Within DFT-HSE06, Hg3O6U (No. 148) (temperature: 300) is found to have a c-axis κl at T = 300 K obtained by solving the BTE at the HSE06 level of 0.95 W/mK.
BaLaS4Sc2Se2Tl (No. 9) (temperature: 300) was studied in DFT-HSE06, where its c-axis κl at T = 300 K obtained by solving the BTE at the HSE06 level equals 0.61 W/mK.
BaLiN (No. 29) (temperature: 300) was studied in DFT-HSE06, where its c-axis κl at T = 300 K obtained by solving the BTE at the HSE06 level equals 1.68 W/mK.
PtSSi (No. 198) (temperature: 300) was studied in DFT-HSE06, where its c-axis κl at T = 300 K obtained by solving the BTE at the HSE06 level equals 46.90 W/mK.
Within DFT-HSE06, ZnGeTeO6 (P42nm) (temperature: 300) is found to have a c-axis κl at T = 300 K obtained by solving the BTE at the HSE06 level of 16.59 W/mK.
Within DFT-HSE06, arsenopyrite-type AsOsS (temperature: 300) is found to have a c-axis κl at T = 300 K obtained by solving the BTE at the HSE06 level of 50.68 W/mK.
Within DFT-HSE06, Ga2MgN2 (No. 166) (temperature: 300) is found to have a c-axis κl at T = 300 K obtained by solving the BTE at the HSE06 level of 22.76 W/mK.
GeO6W2 (No. 136) (temperature: 300) was studied in DFT-HSE06, where its c-axis κl at T = 300 K obtained by solving the BTE at the HSE06 level equals 23.76 W/mK.
Within DFT-HSE06, beryllium diiodide (No. 33) (temperature: 300) is found to have a c-axis κl at T = 300 K obtained by solving the BTE at the HSE06 level of 1.32 W/mK.
Within DFT-HSE06, delafossite CuO2Rh (No. 166) (temperature: 300) is found to have a c-axis κl at T = 300 K obtained by solving the BTE at the HSE06 level of 99.42 W/mK.
AgAsS2 (R-3) (temperature: 300) was studied in DFT-HSE06, where its c-axis κl at T = 300 K obtained by solving the BTE at the HSE06 level equals 0.45 W/mK.
aluminum orthovanadate (No. 12) (temperature: 300) was studied in DFT-HSE06, where its c-axis κl at T = 300 K obtained by solving the BTE at the HSE06 level equals 9.90 W/mK.
Sn2GeO6 (P42/mnm) (temperature: 300) was studied in DFT-HSE06, where its c-axis κl at T = 300 K obtained by solving the BTE at the HSE06 level equals 32.99 W/mK.
Within DFT-HSE06, L21 AlFe2V (temperature: 300) is found to have a c-axis κl at T = 300 K obtained by solving the BTE at the HSE06 level of 104.75 W/mK. Experimentally, AlFe2V (Fm-3m) has a thermal conductivity of 26 W/(m K) (polycrystal, 300 K, less the electrons' part, laser flash and 3-omega).
Pb4Sn2Sb2O13 (C2221) (temperature: 300) was studied in DFT-HSE06, where its c-axis κl at T = 300 K obtained by solving the BTE at the HSE06 level equals 1.07 W/mK.
Within DFT-HSE06, AgLiLu2Mg8S12 (No. 5) (temperature: 300) is found to have a c-axis κl at T = 300 K obtained by solving the BTE at the HSE06 level of 1.34 W/mK.
Mg3Nb3O11Ta3 (No. 156) (temperature: 300) was studied in DFT-HSE06, where its c-axis κl at T = 300 K obtained by solving the BTE at the HSE06 level equals 12.65 W/mK.
Within HSE06+D3, Ge6Sb3As (Pm) (temperature: 300) is found to have a c-axis κl at T = 300 K obtained by solving the BTE at the HSE06 level of 2.56 W/mK.
AgO4PtRh (No. 10) (temperature: 300) was studied in DFT-HSE06, where its c-axis κl at T = 300 K obtained by solving the BTE at the HSE06 level equals 23.64 W/mK.
GeRuS4Sn2 (No. 36) (temperature: 300) was studied in DFT-HSE06, where its c-axis κl at T = 300 K obtained by solving the BTE at the HSE06 level equals 3.75 W/mK.
Within DFT-HSE06, ordered Ba0.5Ca0.5SnTeO6 (No. 149) (temperature: 300) is found to have a c-axis κl at T = 300 K obtained by solving the BTE at the HSE06 level of 2.20 W/mK.
ordered Ge0.5Si0.5 (No. 164) (temperature: 300) was studied in DFT-HSE06, where its c-axis κl at T = 300 K obtained by solving the BTE at the HSE06 level equals 20.95 W/mK.
O6Pt2Ti (No. 136) (temperature: 300) was studied in DFT-HSE06, where its c-axis κl at T = 300 K obtained by solving the BTE at the HSE06 level equals 40.48 W/mK.
Within DFT-HSE06, CuIn2KO4 (No. 164) (temperature: 300, grain: 50) is found to have a c-axis κl at T = 300 K obtained by solving the BTE at the HSE06 level of 6.34 W/mK and a fraction of bulk lattice thermal conductivity retained at a grain size of 50 nm at 300 K (HSE06) of 57 %.
CdCu2GeS2Se2 (No. 5) (temperature: 300) was studied in DFT-HSE06, where its c-axis κl at T = 300 K obtained by solving the BTE at the HSE06 level equals 4.05 W/mK.
Al3ClK2O12Si3Tl2 (No. 195) (temperature: 300) was studied in DFT-HSE06, where its c-axis κl at T = 300 K obtained by solving the BTE at the HSE06 level equals 1.44 W/mK.
Within DFT-HSE06, ordered In0.25Ga0.75As (No. 215) (temperature: 300) is found to have a c-axis κl at T = 300 K obtained by solving the BTE at the HSE06 level of 25.30 W/mK.
lanthanum dititanate (No. 4) (temperature: 300) was studied in DFT-HSE06, where its c-axis κl at T = 300 K obtained by solving the BTE at the HSE06 level equals 1.07 W/mK.
gallium monosulfide (No. 58) (temperature: 300) was studied in DFT-HSE06, where its c-axis κl at T = 300 K obtained by solving the BTE at the HSE06 level equals 13.24 W/mK. When GaS (P63/mmc) is measured, the thermal conductivity is 10 W/(m K) (single crystal, in the basal plane, 295 K, steady-state heat flow).
w-boron nitride (temperature: 300, grain: 20) was studied in DFT-HSE06, where its c-axis κl at T = 300 K obtained by solving the BTE at the HSE06 level equals 726.34 W/mK. Measurements on BN (P63/mmc) find a thermal conductivity of 3.3 W/(m K) (along c, 295 K, thermoreflectance).
Within DFT-HSE06, Cl2CsGaO (No. 57) (temperature: 300) is found to have a c-axis κl at T = 300 K obtained by solving the BTE at the HSE06 level of 1.19 W/mK.
Within DFT-HSE06, Cu6SnTa6SiO22 (R-3) (temperature: 300) is found to have a c-axis κl at T = 300 K obtained by solving the BTE at the HSE06 level of 2.18 W/mK.